DFT results

With DFT-LDA, we obtain for Sr3Ta2O3S4 [P6_3] a mean density of states in a window of roughly ±0.4 eV centred on E_F of 0.282 states/eV per atom.

With SevenNet-0 (machine-learned potential), we obtain for RuPdSi [P4/nmm] (remark: doubtful: it relaxed to a cell whose proportions differ from the given one's by over 8%) a lowest optical phonon frequency at Γ (imaginary shown as negative) of 40.92 cm⁻¹.

With DFT (PBEsol), we obtain for NaAlSiS4 [I-4] an average volume per atom of 23.2 Å^3/atom.

With rSCAN, we obtain for Mg5Lu [P4/mmm] a mean density of states in a window of roughly ±0.2 eV centred on E_F of 0.411 states/eV per atom.

With PBEsol+SOC, we obtain for ZrTiV2Pd12 [I4/mmm] a mean density of states in a window of roughly ±0.4 eV centred on E_F of 0.697 states/eV per atom, a largest local spin magnetic moment μ_spin of 1.393 μB and a highest atom-resolved orbital moment m_L in absolute value of 0.020 μB.

Calculations on FePt4Zn [P4/mmm] (biaxially strained by -4.5% in the (001) plane) with PBEsol+SOC yield a mean density of states in a window of roughly ±0.2 eV centred on E_F of 0.619 states/eV per atom, a largest local spin magnetic moment μ_spin of 2.781 μB and a highest atom-resolved orbital moment m_L in absolute value of 0.064 μB.

Calculations on NiTi [P31m] (uniaxial [0001] strain of -1%) with r2SCAN meta-GGA yield a magnetic moment of 0.19 μ_B/atom.

With WC, we obtain for YWN3 [Pmc21] (remark: doubtful: it includes the strain energy of another functional's geometry) a ΔH_f of -1.34 eV atom⁻¹.

Calculations on C18H4Br4N4S4 [P-1] with r²SCAN+D3(BJ) yield a calculated VBM–CBM gap of 1.41 eV.

Calculations on LaAuCu2 [Cmcm] with DFT (PBEsol) yield a mean density of states in a window of roughly ±0.2 eV centred on E_F of 0.532 states/eV per atom and a ΔE (vs. Amm2 phase) of 6.70 meV atom⁻¹.

With HISS, we obtain for Pb2Sb2S3Po2 [P-3m1] a calculated minimum direct energy gap of 0.487 eV.

Calculations on MnPt6In [P4/mmm] with WC (remark: doubtful: it includes the strain energy of another functional's geometry) yield a ΔH_f of -0.33 eV atom⁻¹.

With DFT (PBEsol), we obtain for PbZn3S2Se2 [Cmm2] an electron band mass of 0.27 m_0.

Calculations on Sc4P2Se3 [C2/m] with r2SCAN meta-GGA (remark: doubtful) yield an electron band mass of 0.45 m_0.

Calculations on CdHgSeTe [P3m1] with DFT (PBEsol) yield an average volume per atom of 31.5 Å^3/atom.

With PET-OMAD-S (machine-learned potential), we obtain for Cu4Ge2SeSTe4 [Cm] a ΔH_f of -0.11 eV atom⁻¹.

Calculations on Pb3Cd2Se5 [R-3m] with HSE06 hybrid DFT yield a calculated minimum direct energy gap of 0.992 eV.

With HSE06 hybrid DFT, we obtain for Al3B2As5 [Imm2] an average volume per atom of 18.8 Å^3/atom.

With HSEsol, we obtain for Cr4SnS8 [F-43m] (spin arrangement: tetrahedral) a calculated minimum direct energy gap of 0.612 eV and a largest local spin magnetic moment μ_spin of 2.905 μB.

With HSE06 hybrid DFT, we obtain for Al6N3P2As [Pmm2] a mean density of states in a window of roughly ±0.4 eV centred on E_F of 0.105 states/eV per atom.

Calculations on Ta3Os [Pm-3n] (uniaxial [110] strain of -0.75%) with MACE-MPA-0 (machine-learned potential) yield an E_strained − E_unstrained of 0.634 meV atom⁻¹ and a uniaxial stress (+ tensile, − compressive) of -1.604 GPa.

With rVV10, we obtain for C10H4Br2N4S4 [P2_1/c] (pressure: 2 GPa) an average volume per atom of 13.5 Å^3/atom. In the lab, C10H4Br2N4S4 (P21/c) at ambient pressure shows a volume of 15.41 Å³/atom (296 K, diffraction).

With EAM (force field), we obtain for Fe6Pt5Ni [Immm] a lowest optical phonon frequency at Γ (imaginary shown as negative) of 63.96 cm⁻¹.

Calculations on SrY2F8 [P4/mmm] with r2SCAN meta-GGA yield an electron band mass of 0.79 m_0.

With PBEsol+D3(BJ), we obtain for PbMg7S6Se2 [P3m1] an electron band mass of 1.21 m_0.

Calculations on Sn3SiO [Cmcm] with DFT (PBEsol) yield a mean density of states in a window of roughly ±0.2 eV centred on E_F of 0.352 states/eV per atom.

Calculations on C7H8N4S [P2_1] with rVV10 yield an average volume per atom of 10.0 Å^3/atom. Experiment gives it a volume of 10.49 Å³/atom (296 K, diffraction).

Calculations on GaSeO [P1] with r2SCAN meta-GGA (remark: without LO-TO splitting) yield a top zone-centre optical mode of 627 cm⁻¹.

With DFT-LDA, we obtain for AuSi4Sb2 [C2/m] a calculated VBM–CBM gap of 0.00 eV.

Calculations on Ti6Al3C2N [P6_322] (biaxially strained by +0.75% in the (0001) plane) with MGGAC yield a calculated VBM–CBM gap of 0.00 eV.

With DFT (PBEsol), we obtain for Hf4Ni3Co [Pmmm] an average volume per atom of 15.3 Å^3/atom.

Calculations on Ir5Pt [P4/mmm] with DFT-LDA yield a mean density of states in a window of roughly ±0.2 eV centred on E_F of 1.028 states/eV per atom.